Simulation summary

With AM05, we obtain for Cs2O (R-3m, #166) a volume of 36.8 Å³/atom. As measured, it has a volume of 33.10 Å³/atom (diffraction).